Computed values

formula	space group	case	method	result	expt.
cubic BaF₂	Fm-3m	-	PET-OMAD-S (machine-learned potential)	aggregate compressional wave velocity VP 4.319 km/s; transverse elastic wave velocity in the polycrystal 2.108 km/s; elastic Debye temperature θD 262.1 K	longitudinal speed of sound 4.342 km/s (fluorite, 298 K, Hill average, pulse superposition), transverse speed of sound 2.28 km/s (fluorite, polycrystal), Debye temperature 283 K (cubic)
face-centered cubic Al	-	-0.75% biaxial strain in the (001) plane	r2SCAN meta-GGA	ρλ perpendicular to the c-axis 5.436 10⁻¹⁶ Ω m²; ρ × λ parallel to the c axis 5.308 10⁻¹⁶ Ω m²	-
cubic Li₂RhAl	F-43m	-	GGA-PBEsol	D_calc 4.560 g/cc; mean distance to the closest neighbouring atom 2.571 Å; unit cell dimension a 5.938 Å; mean bond length between the Rh site and its 8 nearest neighbours 2.571 Å	a = 6.011 Å (diffraction)
GaAlSb2	I-42d	-	PET-OMAD-S (machine-learned potential)	mean atomic volume 29 Å3/atom	-